DFT results

## Cs3Rh8Te8 [C2/m]
PBE results
crystal density: 6.68 g cm⁻³
energy above the convex hull of competing phases: 51 meV per atom
cohesive energy: 3.96 eV atom⁻¹
Fermi-level density of states: 1.10 per eV per atom

## K2O6OsSb [Imma, orthorhombic]
r2SCAN results
crystal density: 5.67 g cm⁻³
energy above the convex hull of competing phases: 57 meV per atom
cohesive energy: 4.52 eV atom⁻¹

## Be2F8K2LiNa [P-3m1, trigonal]
r2SCAN results
mean atomic volume: 12.3 Å3/atom

## Au2K2S4Sn [Fddd, orthorhombic]
r2SCAN results
shear modulus: 8 GPa
Young's modulus: 20 GPa

## BMoO6Y [P21, monoclinic]
r²SCAN+rVV10 results
E_f: -2.82 eV atom⁻¹

## KVBr3 [Imma]
r²SCAN+U+rVV10 results
magnetization M: 0.00 Bohr magnetons per atom

## H2MgO4Si [Pm, monoclinic]
DD-r²SCANH results
calculated energy gap: 9.17 eV

## CoO(OH) [R3m]
HSE06+D3 results
mean atomic volume: 7.5 Å3/atom
measured: CoO(OH) (P63/mmc): volume = 7.77 Å³/atom (diffraction)